Relaxed structures from a DFT study of Si on S's site in HfS2 (P-3m1)

They can include metastable forms and reference structures, such as a clean host or a free molecule. Learned potentials proposed many of the starting structures, and made any amorphous part.

A periodic cell (Hf36S71Si, atomic moments summing to 1 μB), relaxed in r2SCAN+rVV10:
108
Lattice="10.8913 -6.2881 -5.8801 0 12.5762 -5.8801 10.8913 6.2881 5.8801" pbc="T T T"
S 10.897 -2.083 -7.303
S 9.082 1.053 -7.309
S 12.71 1.051 -7.304
S 7.265 4.19 -7.319
S 10.897 4.198 -7.312
S 14.529 4.189 -7.318
S 5.448 7.335 -7.32
S 9.098 7.347 -7.327
S 12.698 7.347 -7.325
S 16.347 7.335 -7.318
S 3.633 10.478 -7.309
S 7.266 10.482 -7.31
S 10.898 10.47 -7.321
S 14.53 10.483 -7.31
S 18.165 10.481 -7.307
Hf 9.078 -3.108 -5.891
Hf 12.704 -3.119 -5.875
Hf 7.274 0.007 -5.864
Hf 10.893 0.019 -5.854
Hf 14.516 0.004 -5.859
Hf 5.451 3.139 -5.878
Hf 9.079 3.148 -5.881
Hf 12.714 3.148 -5.881
Hf 3.633 6.281 -5.879
Hf 7.26 6.285 -5.895
Hf 10.898 6.285 -5.869
Hf 14.534 6.285 -5.894
Hf 1.823 9.412 -5.869
Hf 5.448 9.428 -5.882
Hf 9.079 9.439 -5.869
Hf 12.718 9.438 -5.868
Hf 16.348 9.43 -5.881
Hf 3.628 12.562 -5.856
Hf 18.169 12.569 -5.86
S 5.46 5.242 -4.45
S 12.719 5.25 -4.45
S 9.076 5.251 -4.452
S 7.269 8.377 -4.453
S 14.527 8.377 -4.452
S 9.078 -1.019 -4.431
S 12.706 -1.025 -4.426
S 7.267 2.113 -4.439
S 10.896 2.119 -4.437
S 14.526 2.111 -4.437
S 16.335 5.242 -4.449
S 3.648 8.369 -4.441
S 10.898 8.387 -4.443
S 18.148 8.371 -4.44
S 1.836 11.491 -4.438
S 5.458 11.519 -4.439
S 9.088 11.533 -4.449
S 12.707 11.534 -4.45
S 16.34 11.523 -4.441
S 19.964 11.501 -4.437
Si 10.879 -4.276 -4.177
S 1.801 1.054 -1.397
S 5.438 1.052 -1.413
S 9.076 1.053 -1.432
S 12.718 1.053 -1.432
S 16.357 1.055 -1.415
S 19.997 1.056 -1.398
S 3.628 4.2 -1.41
S 7.251 4.188 -1.418
S 10.896 4.191 -1.427
S 14.539 4.189 -1.419
S 18.153 4.21 -1.421
S 5.449 7.332 -1.422
S 9.077 7.329 -1.424
S 12.714 7.33 -1.425
S 16.339 7.337 -1.425
S 7.267 10.472 -1.43
S 10.896 10.47 -1.428
S 14.526 10.472 -1.431
S 9.08 13.606 -1.429
S 12.714 13.603 -1.431
S 10.899 16.705 -1.437
Hf 7.261 0.002 0.003
Hf 10.897 0.007 -0.011
Hf 14.534 0.003 0.001
Hf 5.443 3.142 0.031
Hf 9.077 3.147 0.007
Hf 12.714 3.148 0.006
Hf 16.349 3.147 0.028
Hf 7.259 6.286 0.013
Hf 10.896 6.286 0.008
Hf 14.532 6.289 0.012
Hf 5.451 9.426 0.004
Hf 9.079 9.427 0.006
Hf 12.713 9.428 0.006
Hf 7.269 12.569 0.002
Hf 10.898 12.564 0.006
Hf 9.082 15.701 0.014
Hf 10.902 18.789 -0.03
S 7.267 2.092 1.446
S 10.897 2.091 1.434
S 14.528 2.095 1.444
S 18.185 2.099 1.447
S 9.081 5.238 1.444
S 12.711 5.239 1.444
S 7.265 8.383 1.445
S 10.896 8.381 1.441
S 14.528 8.384 1.445
S 9.08 11.52 1.442
S 12.714 11.52 1.442
S 10.897 14.653 1.446
S 3.611 2.094 1.451
S 5.447 5.243 1.453
S 16.345 5.245 1.451

A periodic cell (Hf36S71Si, charge +2), relaxed in r2SCAN+rVV10:
108
Lattice="10.8913 -6.2881 -5.8801 0 12.5762 -5.8801 10.8913 6.2881 5.8801" pbc="T T T"
Si 12.241 7.861 -9.697
S 12.65 7.416 -7.52
S 14.58 4.161 -7.354
S 9.092 7.339 -7.353
S 16.412 7.347 -7.354
S 9.111 1.014 -7.282
S 12.751 1.02 -7.292
S 7.29 4.159 -7.319
S 10.918 4.172 -7.34
S 5.481 7.302 -7.334
S 3.682 10.416 -7.342
S 7.3 10.472 -7.314
S 10.917 10.494 -7.338
S 14.581 10.495 -7.325
S 18.247 10.506 -7.251
S 10.92 -2.155 -7.211
Hf 14.653 6.247 -5.957
Hf 9.106 3.127 -5.903
Hf 5.457 3.15 -5.871
Hf 12.748 3.151 -5.914
Hf 3.658 6.266 -5.877
Hf 7.268 6.265 -5.907
Hf 10.841 6.259 -5.91
Hf 5.498 9.375 -5.871
Hf 9.106 9.429 -5.887
Hf 16.392 9.437 -5.887
Hf 12.736 9.522 -5.884
Hf 3.701 12.448 -5.918
Hf 7.297 12.541 -5.859
Hf 10.936 0.028 -5.821
Hf 14.579 0.035 -5.81
Hf 7.258 0.068 -5.808
Hf 20.015 9.374 -5.792
Hf 18.23 12.568 -5.784
Hf 0.131 12.405 -5.702
S 12.756 5.316 -4.569
S 9.116 5.235 -4.466
S 16.358 5.251 -4.491
S 7.324 8.348 -4.453
S 14.52 8.342 -4.546
S 10.963 8.359 -4.506
S 12.744 11.534 -4.454
S 9.108 -1.089 -4.426
S 12.751 -1.035 -4.406
S 7.312 2.109 -4.41
S 10.943 2.121 -4.438
S 14.559 2.137 -4.435
S 5.505 5.212 -4.44
S 3.719 8.307 -4.44
S 18.171 8.348 -4.429
S 2.045 11.282 -4.358
S 5.506 11.474 -4.439
S 9.128 11.509 -4.443
S 16.37 11.509 -4.423
S 20.033 11.499 -4.331
S 18.113 4.223 -1.458
S 16.43 1.049 -1.375
S 5.457 1.057 -1.377
S 9.095 1.058 -1.412
S 12.753 1.054 -1.424
S 3.734 4.202 -1.392
S 7.271 4.167 -1.364
S 10.906 4.178 -1.4
S 14.56 4.18 -1.405
S 5.495 7.301 -1.405
S 9.097 7.297 -1.402
S 12.737 7.303 -1.413
S 16.375 7.304 -1.408
S 10.927 10.444 -1.428
S 14.559 10.424 -1.432
S 7.32 10.457 -1.441
S 12.753 13.537 -1.442
S 9.138 13.633 -1.417
S 10.953 16.743 -1.354
S 1.798 1.039 -1.278
S 20.162 1.056 -1.191
Hf 1.94 3.267 -0.054
Hf 19.789 3.268 -0.092
Hf 10.912 0.014 -0.017
Hf 14.582 0.007 -0.011
Hf 12.717 3.143 0.016
Hf 10.925 6.279 0.037
Hf 14.543 6.283 0.037
Hf 5.505 9.401 -0.024
Hf 9.127 9.409 0.012
Hf 12.741 9.403 0.013
Hf 10.95 12.528 0.017
Hf 7.338 12.556 -0.03
Hf 12.752 15.645 -0.009
Hf 9.111 3.129 0.066
Hf 16.295 3.135 0.075
Hf 5.528 3.151 0.07
Hf 7.311 6.286 0.072
S 9.102 11.506 1.44
S 7.287 2.063 1.487
S 10.933 2.072 1.465
S 14.541 2.071 1.471
S 18.214 2.145 1.474
S 5.478 5.222 1.505
S 9.116 5.228 1.49
S 12.737 5.223 1.468
S 16.363 5.24 1.478
S 7.289 8.39 1.463
S 10.925 8.37 1.463
S 14.556 8.373 1.462
S 12.75 11.492 1.454
S 10.955 14.61 1.466
S 3.565 1.943 1.559

A periodic cell (Hf36S71Si, charge +4), relaxed in r2SCAN+rVV10:
108
Lattice="10.8913 -6.2881 -5.8801 0 12.5762 -5.8801 10.8913 6.2881 5.8801" pbc="T T T"
Si 10.896 8.382 -8.547
S 9.187 7.394 -7.378
S 12.605 7.394 -7.378
S 10.896 10.355 -7.377
S 9.073 1.026 -7.263
S 12.719 1.025 -7.26
S 7.266 4.198 -7.295
S 10.895 4.214 -7.269
S 14.526 4.198 -7.292
S 5.46 7.328 -7.292
S 16.333 7.328 -7.295
S 3.614 10.481 -7.259
S 7.288 10.463 -7.268
S 14.505 10.463 -7.268
S 18.177 10.479 -7.261
S 10.897 -2.171 -7.203
Hf 9.084 3.124 -5.868
Hf 12.706 3.124 -5.867
Hf 5.439 9.441 -5.866
Hf 16.354 9.439 -5.867
Hf 7.249 12.576 -5.866
Hf 14.544 12.576 -5.867
Hf 10.895 -0.006 -5.83
Hf 7.228 0.063 -5.786
Hf 14.565 0.061 -5.784
Hf 7.157 6.219 -5.827
Hf 14.637 6.223 -5.826
Hf 1.857 9.363 -5.783
Hf 19.933 9.364 -5.784
Hf 3.634 12.575 -5.827
Hf 18.16 12.572 -5.828
Hf 10.896 6.234 -5.743
Hf 9.036 9.454 -5.741
Hf 12.756 9.454 -5.741
S 9.069 -1.105 -4.42
S 12.72 -1.105 -4.42
S 7.258 2.125 -4.402
S 10.894 2.095 -4.413
S 14.535 2.125 -4.402
S 5.44 5.229 -4.422
S 16.353 5.23 -4.421
S 9.052 5.257 -4.43
S 12.742 5.258 -4.43
S 7.269 8.342 -4.43
S 14.523 8.344 -4.429
S 3.66 8.357 -4.402
S 10.896 8.38 -4.398
S 18.132 8.358 -4.4
S 1.768 11.543 -4.419
S 5.453 11.523 -4.411
S 9.114 11.54 -4.429
S 12.677 11.541 -4.43
S 16.34 11.522 -4.412
S 20.024 11.542 -4.418
S 18.067 4.241 -1.451
S 10.895 16.659 -1.45
S 9.088 1.038 -1.413
S 12.703 1.038 -1.413
S 5.438 1.059 -1.381
S 16.355 1.059 -1.381
S 3.726 4.24 -1.45
S 7.249 4.195 -1.404
S 10.896 4.2 -1.431
S 14.542 4.197 -1.404
S 5.45 7.314 -1.402
S 9.074 7.329 -1.403
S 12.717 7.328 -1.405
S 16.343 7.314 -1.404
S 7.277 10.471 -1.428
S 10.897 10.484 -1.401
S 14.515 10.47 -1.429
S 9.095 13.631 -1.402
S 12.696 13.63 -1.401
S 1.759 1.077 -1.322
S 20.033 1.079 -1.323
Hf 2.034 3.262 -0.122
Hf 19.759 3.264 -0.123
Hf 10.895 18.614 -0.122
Hf 9.078 3.178 -0.009
Hf 12.713 3.179 -0.01
Hf 10.896 6.298 0.024
Hf 5.483 9.408 -0.008
Hf 9.093 9.421 0.027
Hf 12.7 9.419 0.026
Hf 16.31 9.407 -0.01
Hf 7.299 12.557 -0.008
Hf 14.492 12.555 -0.009
Hf 10.895 0.122 0.053
Hf 5.526 3.139 0.094
Hf 16.265 3.14 0.093
Hf 7.286 6.293 0.061
Hf 14.506 6.297 0.06
Hf 10.895 12.55 0.063
S 3.595 2.129 1.463
S 7.298 2.083 1.478
S 10.896 2.105 1.458
S 14.494 2.083 1.477
S 18.197 2.128 1.459
S 5.466 5.244 1.497
S 9.094 5.226 1.47
S 12.699 5.227 1.469
S 16.326 5.245 1.494
S 7.263 8.393 1.47
S 10.896 8.379 1.468
S 14.53 8.396 1.47
S 9.064 11.52 1.47
S 12.726 11.518 1.47
S 10.895 14.652 1.498

A periodic cell (Hf36S71Si, charge -1, atomic moments summing to 0.5 μB), relaxed in r2SCAN+rVV10:
108
Lattice="10.8913 -6.2881 -5.8801 0 12.5762 -5.8801 10.8913 6.2881 5.8801" pbc="T T T"
Hf 10.891 6.299 -11.72
S 10.889 -2.102 -7.277
S 9.083 1.042 -7.304
S 12.698 1.043 -7.305
S 7.262 4.185 -7.317
S 10.891 4.188 -7.311
S 14.52 4.186 -7.317
S 5.443 7.335 -7.317
S 9.088 7.341 -7.325
S 12.691 7.341 -7.325
S 16.336 7.335 -7.318
S 3.633 10.482 -7.306
S 7.262 10.478 -7.31
S 10.889 10.464 -7.32
S 14.517 10.476 -7.31
S 18.149 10.483 -7.306
Hf 7.273 -0.02 -5.873
Hf 14.505 -0.024 -5.876
Hf 5.449 3.132 -5.879
Hf 9.075 3.131 -5.879
Hf 12.708 3.13 -5.879
Hf 7.256 6.281 -5.896
Hf 10.89 6.277 -5.875
Hf 14.525 6.281 -5.895
Hf 1.807 9.445 -5.876
Hf 5.438 9.432 -5.878
Hf 9.07 9.432 -5.873
Hf 12.709 9.431 -5.874
Hf 16.343 9.432 -5.88
Hf 19.976 9.447 -5.876
Hf 3.62 12.577 -5.85
Hf 9.09 -3.158 -5.826
Hf 12.686 -3.161 -5.829
Hf 10.891 -0.016 -5.844
Hf 18.162 12.577 -5.848
S 5.452 5.24 -4.454
S 9.07 5.243 -4.454
S 12.709 5.242 -4.455
S 16.329 5.24 -4.455
S 7.264 8.371 -4.454
S 14.517 8.373 -4.455
S 9.081 11.524 -4.451
S 12.699 11.524 -4.452
S 9.067 -1.012 -4.415
S 12.714 -1.015 -4.415
S 7.26 2.104 -4.444
S 10.891 2.111 -4.438
S 14.521 2.099 -4.445
S 3.639 8.374 -4.445
S 10.889 8.378 -4.448
S 18.143 8.375 -4.447
S 1.844 11.497 -4.421
S 5.461 11.515 -4.439
S 16.322 11.515 -4.439
S 19.94 11.497 -4.42
Si 10.888 -4.199 -4.222
S 1.816 1.045 -1.402
S 5.442 1.04 -1.425
S 9.074 1.045 -1.434
S 12.707 1.043 -1.434
S 16.34 1.041 -1.423
S 19.968 1.047 -1.399
S 3.636 4.193 -1.415
S 7.263 4.188 -1.426
S 10.89 4.189 -1.427
S 14.516 4.188 -1.426
S 18.142 4.198 -1.412
S 5.446 7.334 -1.427
S 9.076 7.334 -1.426
S 12.707 7.334 -1.426
S 16.333 7.337 -1.427
S 7.261 10.476 -1.428
S 10.891 10.478 -1.427
S 14.52 10.476 -1.428
S 9.073 13.616 -1.43
S 12.708 13.614 -1.429
S 10.892 16.749 -1.416
Hf 7.254 0.003 0.003
Hf 10.89 0.002 -0.01
Hf 14.528 0.001 0.002
Hf 5.418 3.138 0.006
Hf 9.065 3.141 0.003
Hf 12.714 3.14 0.002
Hf 16.361 3.14 0.007
Hf 7.253 6.281 0.002
Hf 10.891 6.282 0.004
Hf 14.528 6.28 0.002
Hf 5.441 9.419 0.001
Hf 9.073 9.431 0.004
Hf 12.708 9.43 0.004
Hf 7.265 12.58 0
Hf 10.89 12.581 0.001
Hf 14.516 12.579 0
S 7.266 2.09 1.436
S 10.89 2.086 1.428
S 14.512 2.088 1.435
S 5.446 5.237 1.439
S 9.076 5.237 1.437
S 12.706 5.236 1.437
S 16.334 5.238 1.441
S 7.261 8.381 1.436
S 10.891 8.38 1.436
S 14.521 8.38 1.437
S 9.074 11.525 1.436
S 12.705 11.525 1.436
S 10.891 14.666 1.44
S 3.667 2.078 1.463
S 18.111 2.079 1.464

A periodic cell (Hf18S35Si, charge +2), relaxed in r2SCAN+rVV10 with forces of up to 0.13 eV/Å left:
54
Lattice="10.8913 0 0 5.4457 9.4321 0 0 0 11.7602" pbc="T T T"
Hf 5.441 3.193 0.025
Hf 10.825 6.282 0.011
Hf 14.506 6.351 0.048
Hf 8.901 3.161 0.08
Hf 7.232 6.297 0.082
S 3.501 2.128 1.406
S 12.677 5.235 1.418
S 7.212 8.42 1.434
S 10.827 8.389 1.397
S 6.993 2.004 1.479
S 9.045 5.227 1.492
S 5.381 5.276 1.481
S 14.382 8.552 1.5
Si 9.725 1.231 2.018
S 9.252 1.121 4.201
S 1.888 1.093 4.399
S 5.495 1.09 4.388
S 3.696 4.227 4.426
S 7.315 4.232 4.399
S 10.982 4.219 4.384
S 5.517 7.366 4.405
S 9.131 7.374 4.4
S 12.774 7.355 4.38
Hf 3.69 0.046 5.811
Hf 5.51 3.179 5.847
Hf 9.155 3.266 5.839
Hf 7.32 6.314 5.816
Hf 10.956 6.312 5.792
Hf 12.678 9.409 5.812
Hf 1.897 3.179 5.869
Hf 3.701 6.32 5.851
Hf 5.597 9.428 5.864
S 7.389 2.087 7.185
S 10.919 2.114 7.236
S 10.962 8.416 7.25
S 14.576 8.484 7.199
S 3.704 2.12 7.282
S 5.514 5.274 7.281
S 9.151 5.282 7.266
S 12.758 5.287 7.269
S 7.347 8.411 7.281
S 3.638 4.316 10.244
S 1.729 1.114 10.344
S 5.336 1.114 10.262
S 5.397 7.285 10.323
S 9.015 7.321 10.327
S 12.675 7.329 10.323
S 9.052 1.097 10.393
S 7.212 4.199 10.36
S 10.792 4.086 10.46
Hf 7.095 0.019 11.605
Hf 1.996 3.3 11.598
Hf 5.477 9.34 11.631
Hf 3.584 0.006 11.758

A periodic cell (Hf36S71Si, charge +2), relaxed in r2SCAN+rVV10:
108
Lattice="10.8913 -6.2881 -5.8801 0 12.5762 -5.8801 10.8913 6.2881 5.8801" pbc="T T T"
Si 9.763 7.495 -9.709
S 9.171 7.369 -7.531
S 7.229 4.146 -7.376
S 5.387 7.329 -7.376
S 12.703 7.333 -7.359
S 7.227 10.497 -7.36
S 10.881 10.496 -7.369
S 9.048 0.983 -7.27
S 12.661 0.994 -7.277
S 10.879 4.165 -7.342
S 14.503 4.183 -7.322
S 16.335 7.344 -7.311
S 3.585 10.486 -7.308
S 14.491 10.477 -7.333
S 18.158 10.487 -7.278
S 10.803 -2.24 -7.094
Hf 7.154 6.22 -5.976
Hf 9.051 3.125 -5.907
Hf 12.684 3.114 -5.909
Hf 16.329 3.165 -5.884
Hf 10.956 6.245 -5.895
Hf 14.522 6.294 -5.912
Hf 5.432 9.417 -5.929
Hf 12.684 9.432 -5.906
Hf 16.286 9.446 -5.877
Hf 9.071 9.523 -5.926
Hf 7.187 0.018 -5.809
Hf 10.844 -0.034 -5.803
Hf 14.537 0.072 -5.829
Hf 18.126 6.295 -5.836
Hf 1.817 9.393 -5.824
Hf 19.935 9.387 -5.816
Hf 3.632 12.55 -5.841
S 9.038 5.293 -4.564
S 7.3 8.326 -4.584
S 5.442 5.244 -4.504
S 12.693 5.231 -4.471
S 10.829 8.362 -4.523
S 14.478 8.382 -4.461
S 5.442 11.496 -4.456
S 9.048 11.522 -4.479
S 12.646 11.514 -4.468
S 16.262 11.533 -4.463
S 9.017 -1.063 -4.354
S 12.72 -1.101 -4.434
S 7.225 2.128 -4.445
S 10.854 2.105 -4.443
S 14.492 2.116 -4.427
S 16.295 5.244 -4.435
S 3.65 8.362 -4.448
S 18.104 8.405 -4.411
S 1.807 11.515 -4.424
S 19.855 11.684 -4.35
S 9.037 1.067 -1.453
S 12.656 1.064 -1.466
S 16.245 1.07 -1.481
S 3.676 4.237 -1.483
S 14.421 4.223 -1.458
S 14.473 10.472 -1.456
S 5.399 1.067 -1.419
S 7.216 4.206 -1.422
S 10.825 4.217 -1.45
S 18.097 4.185 -1.375
S 5.417 7.338 -1.427
S 16.31 7.305 -1.433
S 9.036 7.358 -1.428
S 12.659 7.352 -1.444
S 7.24 10.504 -1.42
S 10.848 10.509 -1.421
S 12.65 13.63 -1.421
S 9.053 13.656 -1.379
S 10.845 16.706 -1.4
S 1.754 1.08 -1.35
S 19.968 1.093 -1.304
Hf 17.996 0.027 -0.079
Hf 2.017 3.266 -0.118
Hf 10.935 18.727 -0.07
Hf 7.228 0.011 -0.039
Hf 10.866 0.032 -0.037
Hf 14.442 0.007 -0.009
Hf 9.076 3.159 -0.005
Hf 12.669 3.162 -0.01
Hf 16.245 3.179 -0.017
Hf 7.245 6.307 0.019
Hf 10.85 6.301 -0.001
Hf 14.451 6.293 0.001
Hf 9.052 9.441 0.02
Hf 12.662 9.431 -0.004
Hf 16.282 9.404 -0.045
Hf 14.465 12.571 -0.038
Hf 5.503 3.145 0.053
Hf 19.754 3.143 0.149
Hf 10.866 12.562 0.054
S 3.576 2.121 1.434
S 10.837 2.086 1.429
S 14.412 2.085 1.424
S 9.048 5.245 1.446
S 12.654 5.249 1.441
S 10.861 8.391 1.448
S 14.488 8.402 1.428
S 17.836 2.034 1.491
S 7.241 2.077 1.452
S 5.432 5.247 1.459
S 16.254 5.245 1.454
S 7.229 8.401 1.452
S 9.045 11.531 1.476
S 12.701 11.527 1.451
S 10.863 14.679 1.493

A periodic cell (Hf18S35Si, charge +2), relaxed in r2SCAN+rVV10:
54
Lattice="10.8913 0 0 5.4457 9.4321 0 0 0 11.7602" pbc="T T T"
Hf 10.901 6.282 0.021
Hf 9.1 9.405 0.014
Hf 5.468 3.125 0.11
Hf 3.665 6.305 0.094
Hf 7.271 6.307 0.107
Hf 5.471 9.309 0.272
S 3.617 2.088 1.482
S 7.307 2.081 1.479
S 5.462 5.211 1.519
S 9.118 5.168 1.459
S 12.701 5.169 1.455
S 10.909 8.359 1.454
S 7.405 8.312 1.562
S 14.405 8.308 1.553
Si 10.875 1.181 2.685
S 1.659 1.192 4.24
S 9.207 1.176 4.242
S 5.43 1.103 4.339
S 3.6 4.234 4.411
S 7.265 4.238 4.411
S 10.881 4.236 4.396
S 5.435 7.39 4.409
S 9.051 7.359 4.353
S 12.707 7.362 4.354
Hf 3.652 0.008 5.746
Hf 7.199 0.005 5.75
Hf 5.432 3.203 5.809
Hf 7.238 6.333 5.825
Hf 10.876 6.333 5.761
Hf 14.52 6.328 5.825
Hf 10.874 0.008 5.898
Hf 9.077 3.277 5.903
Hf 12.677 3.276 5.912
S 3.583 2.083 7.19
S 7.284 2.084 7.188
S 7.288 8.463 7.238
S 10.874 8.457 7.194
S 14.47 8.459 7.233
S 10.877 2.125 7.277
S 5.434 5.276 7.272
S 9.081 5.329 7.282
S 12.674 5.334 7.28
S 3.7 4.185 10.325
S 7.229 4.19 10.343
S 9.07 7.307 10.347
S 12.748 7.302 10.347
S 5.458 1.054 10.362
S 10.911 4.115 10.399
S 5.463 7.353 10.444
S 1.716 1.015 10.508
S 9.204 1.012 10.511
Hf 1.984 3.217 11.678
Hf 8.961 3.205 11.682
Hf 12.707 9.4 11.758

A periodic cell (Hf36S71Si, charge +2), relaxed in r2SCAN+rVV10:
108
Lattice="10.8913 -6.2881 -5.8801 0 12.5762 -5.8801 10.8913 6.2881 5.8801" pbc="T T T"
Hf 10.898 6.151 -11.447
Si 10.897 7.459 -9.061
S 9.221 7.432 -7.513
S 12.577 7.431 -7.514
S 7.263 4.158 -7.362
S 14.535 4.159 -7.362
S 5.454 7.336 -7.375
S 16.344 7.335 -7.377
S 9.09 1.013 -7.294
S 12.706 1.013 -7.295
S 10.899 4.189 -7.333
S 3.617 10.496 -7.314
S 7.28 10.506 -7.338
S 10.899 10.54 -7.341
S 14.516 10.506 -7.339
S 18.179 10.496 -7.313
S 10.898 -2.172 -7.195
Hf 7.192 6.226 -5.96
Hf 14.606 6.227 -5.961
Hf 9.087 3.122 -5.914
Hf 12.711 3.122 -5.915
Hf 10.9 6.258 -5.862
Hf 5.455 9.438 -5.925
Hf 16.34 9.437 -5.926
Hf 9.1 9.543 -5.871
Hf 12.697 9.543 -5.873
Hf 7.249 0.045 -5.828
Hf 10.899 -0.023 -5.828
Hf 14.548 0.046 -5.829
Hf 1.826 9.415 -5.834
Hf 19.972 9.417 -5.834
Hf 3.639 12.557 -5.841
Hf 18.158 12.557 -5.841
S 7.33 8.333 -4.57
S 14.466 8.332 -4.569
S 10.9 2.114 -4.451
S 5.482 5.244 -4.506
S 16.315 5.244 -4.507
S 9.064 5.274 -4.521
S 12.736 5.274 -4.521
S 3.69 8.345 -4.464
S 18.106 8.345 -4.466
S 10.899 8.384 -4.5
S 5.492 11.503 -4.453
S 16.305 11.501 -4.454
S 9.097 11.564 -4.457
S 12.701 11.563 -4.458
S 9.073 -1.074 -4.41
S 12.725 -1.074 -4.41
S 7.267 2.124 -4.447
S 14.53 2.125 -4.448
S 1.962 11.432 -4.326
S 19.835 11.432 -4.326
S 7.279 10.461 -1.468
S 14.519 10.462 -1.467
S 5.428 1.065 -1.409
S 9.077 1.09 -1.444
S 12.72 1.09 -1.444
S 16.371 1.067 -1.409
S 3.668 4.201 -1.437
S 7.258 4.201 -1.42
S 10.898 4.215 -1.437
S 14.54 4.201 -1.419
S 18.13 4.2 -1.436
S 5.447 7.306 -1.438
S 9.081 7.331 -1.433
S 12.716 7.331 -1.432
S 16.35 7.306 -1.438
S 10.899 10.487 -1.437
S 9.099 13.637 -1.44
S 12.698 13.635 -1.44
S 10.899 16.809 -1.308
S 1.704 1.031 -1.21
S 20.093 1.031 -1.211
Hf 7.299 12.585 -0.057
Hf 14.499 12.585 -0.056
Hf 7.254 0.021 -0.027
Hf 14.544 0.021 -0.028
Hf 10.899 0.076 -0.032
Hf 1.982 3.215 -0.04
Hf 9.096 3.179 0.006
Hf 12.701 3.179 0.006
Hf 19.814 3.214 -0.039
Hf 7.285 6.296 0.021
Hf 10.898 6.308 0.012
Hf 14.514 6.296 0.022
Hf 5.485 9.412 -0.048
Hf 9.091 9.432 -0.01
Hf 12.707 9.433 -0.01
Hf 16.313 9.411 -0.047
Hf 10.898 12.573 0.016
Hf 5.507 3.145 0.06
Hf 16.291 3.146 0.06
S 10.898 2.121 1.443
S 7.263 8.402 1.436
S 10.899 8.396 1.441
S 14.534 8.402 1.436
S 9.059 11.527 1.423
S 12.737 11.528 1.423
S 3.641 2.116 1.479
S 7.288 2.091 1.452
S 14.509 2.092 1.451
S 18.155 2.115 1.48
S 5.462 5.255 1.46
S 9.089 5.256 1.456
S 12.708 5.256 1.456
S 16.336 5.255 1.461
S 10.898 14.638 1.474

A periodic cell (Hf36S71Si, charge +4), relaxed in r2SCAN+rVV10:
108
Lattice="10.8913 -6.2881 -5.8801 0 12.5762 -5.8801 10.8913 6.2881 5.8801" pbc="T T T"
Hf 10.893 6.042 -11.582
Si 10.886 6.408 -8.606
S 10.892 4.428 -7.383
S 9.061 1.059 -7.338
S 12.725 1.058 -7.336
S 7.24 4.198 -7.344
S 14.544 4.199 -7.345
S 5.463 7.319 -7.331
S 9.186 7.287 -7.296
S 12.597 7.287 -7.294
S 16.322 7.319 -7.332
S 3.613 10.489 -7.284
S 7.279 10.475 -7.329
S 10.892 10.468 -7.344
S 14.506 10.475 -7.329
S 18.174 10.489 -7.284
S 10.892 -2.183 -7.236
Hf 10.892 0.009 -5.92
Hf 8.995 3.126 -5.922
Hf 12.792 3.126 -5.922
Hf 7.184 6.242 -5.865
Hf 14.599 6.244 -5.868
Hf 5.456 9.422 -5.898
Hf 16.329 9.423 -5.899
Hf 9.082 9.525 -5.862
Hf 12.703 9.524 -5.863
Hf 1.855 9.33 -5.848
Hf 19.93 9.33 -5.847
Hf 3.66 12.567 -5.833
Hf 18.124 12.569 -5.834
Hf 10.893 6.308 -5.489
S 10.893 2.167 -4.561
S 9.066 -1.074 -4.497
S 12.716 -1.072 -4.494
S 7.261 2.119 -4.464
S 14.523 2.119 -4.463
S 5.44 5.211 -4.457
S 16.343 5.213 -4.458
S 7.308 8.354 -4.5
S 14.477 8.355 -4.5
S 9.092 11.55 -4.461
S 12.694 11.551 -4.463
S 9.015 5.189 -4.393
S 12.769 5.19 -4.394
S 3.678 8.333 -4.443
S 18.107 8.333 -4.444
S 10.892 8.473 -4.367
S 5.476 11.507 -4.44
S 16.308 11.509 -4.442
S 1.931 11.393 -4.345
S 19.854 11.395 -4.343
S 9.066 1.067 -1.458
S 12.717 1.067 -1.459
S 3.739 4.228 -1.508
S 18.047 4.23 -1.513
S 16.313 7.316 -1.453
S 7.284 10.455 -1.461
S 14.5 10.456 -1.462
S 5.422 1.061 -1.403
S 16.364 1.06 -1.406
S 7.259 4.186 -1.41
S 10.892 4.197 -1.427
S 14.525 4.187 -1.414
S 5.471 7.315 -1.449
S 9.083 7.317 -1.418
S 12.7 7.317 -1.419
S 10.893 10.466 -1.427
S 9.085 13.597 -1.44
S 12.7 13.596 -1.441
S 10.893 16.747 -1.342
S 1.68 1.033 -1.194
S 20.105 1.031 -1.195
Hf 2.053 3.278 -0.154
Hf 19.73 3.278 -0.159
Hf 10.892 0.044 -0.063
Hf 7.258 0.004 -0.025
Hf 14.526 0.006 -0.027
Hf 9.1 3.155 0.01
Hf 12.685 3.155 0.009
Hf 3.689 6.345 0.009
Hf 7.292 6.282 0.032
Hf 10.892 6.285 0.034
Hf 14.492 6.283 0.028
Hf 18.095 6.346 0.006
Hf 5.509 9.42 -0.043
Hf 9.096 9.407 0.011
Hf 12.689 9.407 0.01
Hf 16.274 9.419 -0.045
Hf 7.279 12.549 -0.03
Hf 10.892 12.53 0.03
Hf 14.505 12.549 -0.03
Hf 5.536 3.139 0.081
Hf 16.248 3.139 0.073
S 3.599 2.144 1.444
S 10.893 2.074 1.436
S 18.185 2.144 1.441
S 7.256 8.387 1.447
S 14.529 8.385 1.446
S 9.059 11.51 1.441
S 12.725 11.51 1.44
S 7.288 2.071 1.465
S 14.499 2.072 1.462
S 9.08 5.227 1.468
S 12.705 5.227 1.467
S 5.442 5.26 1.458
S 16.342 5.259 1.454
S 10.893 8.375 1.465
S 10.893 14.627 1.457
